Simulation summary

Formula  Symmetry  Functional  Formation enthalpy [eV/atom]  expt.
Ga3LuO6  #166  DFT (r2SCAN)  -2.43  -
ZrTi2Nb  P-3m1  DFT (r2SCAN)  0.08  -
IrRuO5  #36  r²SCAN+rVV10  -0.87  -
AuF4  #43  r²SCAN+rVV10  -1.01  -
cobalt(II) orthosilicate  #70  DFT (r2SCAN)  -1.86  Co2SiO4 (Pnma): formation enthalpy = -353 kcal/mol (single crystal, 298 K)
W4Ti3B8  #71  DFT (r2SCAN)  -0.77  -
Ga3FeO6  #187  r²SCAN+rVV10  -1.94  -
barium titanium borate  #166  r²SCAN+rVV10  -3.09  -
ScLaSr3As4  #11  DFT (r2SCAN)  -1.50  -
CrSi2O5  #12  r²SCAN+U  -2.77  -
V6MnMg7O14  #148  r²SCAN+U  -2.58  -
Zr5B4  #187  DFT (r2SCAN)  -0.69  -
NaAuF2  R-3m  DFT (r2SCAN)  -1.89  -
Nb2SeO6  Cmm2  r²SCAN+rVV10  -2.28  -
RhCoFeSbAs4  #186  r²SCAN+rVV10  -0.03  -
NaTiHg  Cmcm  DFT (r2SCAN)  -0.01  -
Y2SiO5  P21/c  r²SCANh  -3.67  Y2SiO5 (C2/c): formation enthalpy = -2868 kJ/mol, or -3.716 eV/atom (high-temperature drop solution calorimetry)
AlYSr2O5  #14  DFT (r2SCAN)  -3.37  -
NiTeO4  #30  PBE0  -1.12  -
Co5Ni3  Pm-3m  DFT (r2SCAN)  0.01  -
YMoSbO7  P63mc  r²SCAN+rVV10  -2.18  -
Sn3Co3As4  #229  r²SCAN+rVV10  0.07  -
WCs4S5  #11  DFT (r2SCAN)  -1.17  -
V2TaZrSe6  #146  r²SCAN+rVV10  -1.15  -